Calculated properties

- strontium chromium rhenium oxide (Fm$\bar{3}$m, no. 225), ε$_{biax}$ = +1.5% in the (111) plane: GGA-PBE (remark: doubtful) calculated electronic band gap 0.00 eV; vs expt.: Sr2CrReO6 (Fm-3m): band gap 0.21 eV (film, optical absorption and electrical transport)
- ZrNb$_2$N$_3$ (P$\bar{3}$m1, no. 164), same cell size and shape as TiNb$_2$N$_3$: LDA (VWN) calculated electronic band gap 0.00 eV